First-principles data

MoTe₂ (molybdenum(IV) telluride) (P2₁/m, No. 11) / r²SCAN+D4 / formation enthalpy -0.3 eV per atom; vs experiment: formation enthalpy = -84 kJ/mol (powder, 298.15 K, quoted from O'Hare and Hope)